r2SCAN+rVV10 predicts that the strontium mercury iodide SrHgI (space group No. 129) has a magnetic moment of 0.0 μB per atom.
r²SCAN gives Cd2SiO4 (space group Fddd) a calculated band gap of 2.2 eV.
DD-r2SCANH with spin-orbit coupling gives potassium tetrafluoroaurate (space group No. 140) a calculated band gap of 7.8 eV.
Experimentally, BaRh2P2 (I4/mmm) has a superconducting temperature of 1 K (by resistivity and heat capacity, on single crystals). isotropic Eliashberg theory in PBEsol gives the barium rhodium phosphide BaRh2P2 (space group No. 139) a superconducting temperature by isotropic Eliashberg theory of 1.0 K.
r2SCAN+U predicts that Ni2InSbO6 (space group No. 146) has a density of 6.73 g/cm³ and an energy above competing phases of 3 meV/atom.
PBEsol, harmonic predicts that AlB2-type lutetium diboride has a lowest optical phonon at Γ (negative if imaginary) by PBEsol of 363 cm⁻¹, a highest phonon at Γ without the LO shift by PBEsol of 712 cm⁻¹, a lowest phonon among the waves that double the cell (negative if imaginary) by PBEsol of 129 cm⁻¹, a most imaginary phonon (negative, or 0 if there is none) by PBEsol of 0 cm⁻¹, a top of the phonon spectrum by PBEsol of 733 cm⁻¹ and a mean phonon frequency by PBEsol of 420 cm⁻¹.
r2SCAN+rVV10 gives Zr3AsTe3 (space group No. 176) a formation energy of -1.1 eV per atom.
G0W0 from r2SCAN predicts that the cesium beryllium antimonide Cs4BeSb2 (space group No. 166) has a least direct gap by G0W0 from r2SCAN of 2.40 eV and an excess of the least direct gap over the band gap by G0W0 from r2SCAN of 0.18 eV.
r²SCAN predicts that double perovskite K2LiScF6 has a magnetic moment of 0.0 μB per atom.
r2SCAN, for the best-conducting or the mean polarisation predicts that Ba2CaGa6 (space group P6/mmm) (remark: above a zero of ε1 at 0.55 eV that is too damped to count) has an energy of the lowest plasmon for the best-conducting or the mean polarisation of 10.97 eV.
r²SCAN predicts that PbSi3O8 (space group Immm) has a calculated band gap of 2.7 eV.
r2SCAN+rVV10 predicts that cubic rubidium hexafluorogermanate has a magnetic moment of 0.0 μB per atom.
PBEsol gives BaMg2NiH8 (space group P-3m1) a formation energy of -0.3 eV per atom.
HSE06 with spin-orbit coupling gives the thallium silver telluride TlAgTe (space group No. 62) an excess of the least direct gap over the band gap by HSE06 with spin-orbit coupling of 0.12 eV and a narrowing of HSE06's band gap by spin-orbit coupling of 0.27 eV.
PBEsol predicts that the potassium copper phosphide K3Cu3P2 (space group No. 166) has a share of the other modes' expansion at 300 K that stiffening modes cancel, by PBEsol of 0.0 % and an adiabatic warming under pressure at 300 K by PBEsol of 15.3 K/GPa.
r2SCAN with spin-orbit coupling gives Cs2HgS2 (space group Pbam) a spin splitting at the valence edge in r2SCAN of 0.000 meV, a Rashba coefficient of the valence edge in r2SCAN of 0.00 eV Å, a spin splitting at the conduction edge in r2SCAN of 0.000 meV, a Rashba coefficient of the conduction edge in r2SCAN of 0.00 eV Å and a valley splitting of the valence edge in r2SCAN of 0.000 meV.
As measured, KBiS2 (R-3m) has a volume of 27.18 Å³/atom (293 K, diffraction). r2SCAN+rVV10 predicts that KBiS2 (space group P4122) has a volume of 29 Å³ per atom.
HSE06 predicts that calcium tetraborate (space group No. 148) has a calculated band gap of 7.0 eV.
In the lab, BiSCl (Pnma) shows a density of 6.04 g/cm³ (298 K, X-ray). optB88-vdW predicts that demicheleite-(Cl) (bismuth sulfochloride) has a density of 5.84 g/cm³.
Experimentally, Hg2SO4 (P2/c) has a volume of 16.59 Å³/atom (295 K, diffraction). HSE06 gives mercury(I) sulfate (space group No. 5) a volume of 19 Å³ per atom.
Experiment gives K3AuSe2 (R-3c) a volume of 34.49 Å³/atom (diffraction). r2SCAN+rVV10 predicts that the potassium gold selenide K3AuSe2 (space group No. 167) has a volume of 34 Å³ per atom.
isotropic Eliashberg theory in PBEsol predicts that Li2RhSi (space group F-43m) has a superconducting temperature by isotropic Eliashberg theory of 0.6 K.
r²SCAN predicts that intermetallic Zr2Nb3Al (space group No. 194) has an energy above competing phases of 46 meV/atom and a states at Fermi level of 1.23 per eV per atom.
PBEsol gives CsPbClF2 (space group No. 99) a density of 5.07 g/cm³.
r²SCAN gives calcium bismuthide (space group No. 164) (remark: without LO-TO splitting) a highest zone-center phonon of 184 cm⁻¹.
r2SCAN, at 0 K, by one route gives the lutetium copper zinc sulfide LuCuZnS3 (space group No. 160) a spontaneous polarisation of 5.6 μC/cm².
r²SCAN gives LaPaO4 (space group R-3m) a volume of 14 Å³ per atom.
r²SCAN gives wolframite-type gallium tantalate (space group No. 13) a static dielectric constant of 21.
r2SCAN, quasi-harmonic to first order predicts that FeCoGaSi (space group F-43m) has a mean linear thermal expansion at 300 K by r2SCAN of 13.9 10⁻⁶/K, a mean linear thermal expansion from 300 to 1000 K by r2SCAN of 15.0 10⁻⁶/K, a mean Grüneisen parameter at 300 K by r2SCAN of 2.30 and a thermal pressure coefficient at 300 K by r2SCAN of 7.77 MPa/K.
r²SCAN gives the strontium lead molybdenum oxide Sr2PbMoO6 (space group No. 146) a magnetic moment of 0.0 μB per atom.
r²SCAN gives filled skutterudite YOs4P12 a volume of 16 Å³ per atom.
r2SCAN, of the electrons alone, at long wavelengths gives BaGa2O3S (space group Imm2) a refractive index of 1.941 and a birefringence of 0.040.